K3DyV2O8 (P-3m1): theory against experiment

### Volume
| source | value | notes |
|---|---|---|
| lab | 16.38 Å³/atom | 293 K, diffraction |
| PBE+U | 17.2 Å³/atom | calculated |
| r2SCAN | 16.29 Å³/atom | calculated |

### Lattice constant c
| source | value | notes |
|---|---|---|
| lab | 7.605 Å | 293 K, diffraction |
| PBE+U | 7.688 Å | calculated |

### Lattice constant a
| source | value | notes |
|---|---|---|
| lab | 5.902 Å | 293 K, diffraction |
| PBE+U | 6.013 Å | calculated |